Simulation summary

Calculations on PbSr3NaB3N6 (#166) with SCAN (remark: doubtful: it includes the strain energy of another functional's geometry) yield an energy of mixing from NaSr4B3N6 and NaPb4B3N6 in the Im-3m structure of -8.763 meV/atom. With HSE06, we obtain for a slab model of the (110) surface of Ir8V (about 11 Å thick ({100} on the underlying cubic axes), with Cu for the outermost Ir) a work function of 4.05 eV. Calculations on a (10-11)-oriented surface of hcp Ru (#194) (4.1 Å film) with r2SCAN+D3(BJ)-ATM yield a calculated band gap of 0.00 eV. Measurements on bulk Ru (P63/mmc) find a band gap of 0 eV (a metal, no gap). With rVV10, we obtain for an atomically thin sheet of ScOCl (#59) (2 layers) an ionization energy of 8.38 eV. With PBEsol, we obtain for MgZnSiO4 (Cm) a volume of 11.2 Å³ per atom. Calculations on a (100)-oriented surface of CoPrGe3 (#107) (4.2 Å film) with PBEsol+SOC (remark: doubtful) yield a magnetic moment of 0.31 μB per atom. With HSE06, we obtain for a (10-10)-oriented surface of Al3MnZr3Si2 (#189) (17.0 Å film) a calculated band gap of 0.00 eV. With HSE06, we obtain for a (010)-oriented surface of CdPb3SeTe3 (#8) (6.6 Å film) an electron affinity of 3.99 eV.